Computed values

[r²SCAN+rVV10] CaSe₈Th₂Y₂ in R3̄m, element: Se: energy to create one selenium vacancy on a crystal facet = 4.69 eV
[r2SCAN meta-GGA] aluminum tantalate (AlTaO₄) in P2/c: volume per atom = 10 A^3/atom [experiment: AlTaO4 (C2/m): volume = 11.73 Å³/atom (diffraction)]
[r2SCAN meta-GGA] NaY3Sc4Si3Te in P4/nmm: volume per atom = 24 A^3/atom
[r2SCAN meta-GGA] O₆Si₂Ti in C2/c: ΔH_f = -3.1 eV/atom
[r²SCAN+rVV10] Bi₃IrSi₄Te₁₂ in R3: calculated E_gap = 0.9 eV
[r2SCAN meta-GGA] fergusonite-type samarium tantalate: volume per atom = 13 A^3/atom
[r2SCAN meta-GGA] CeBN2 in P-1: ρ_calc = 6.06 g/cc, ΔE vs. competing phases = 8 meV per atom, crystal binding energy relative to isolated atoms = 6.47 eV/atom
[r2SCAN meta-GGA] Mg₃N₁₄Si₄Ta₅ in P3m1: ρ_calc = 7.74 g/cc, ΔE vs. competing phases = 113 meV per atom, crystal binding energy relative to isolated atoms = 6.26 eV/atom, total DOS at the Fermi energy = 0.18 per eV per atom
[r²SCAN, averaged at 300 K, over all directions] wurtzite boron nitride: avg. m_h* = 0.92 m₀
[DD-r²SCANH] C₂F₆S in P2₁/m: calculated E_gap = 9.7 eV
[r2SCAN meta-GGA] Zr3AlSi5 in Cmcm, (010) surface: specific surface energy = 1.7 J/m2
[r2SCAN meta-GGA] cubic scandium oxide: depth of the hole polaron level = 1.54 eV, energy gain upon hole self-trapping = 0.44 eV
[HSEsol] HfNTe in C2/c: ΔH_f = -1.3 eV/atom
[r2SCAN meta-GGA] B₂₄CeCo₃₅GaY₁₁ in Amm2 (remark: the magnetic order is undecided): magnetization M = 0.0 μB/atom
[r²SCAN+rVV10] Br₄RuSc₃ (100) surface in I4₁/a: specific surface energy = 0.3 J/m2
[HSE06 hybrid DFT] Sr2ZrSnSi2O10 in P-1: calculated E_gap = 5.8 eV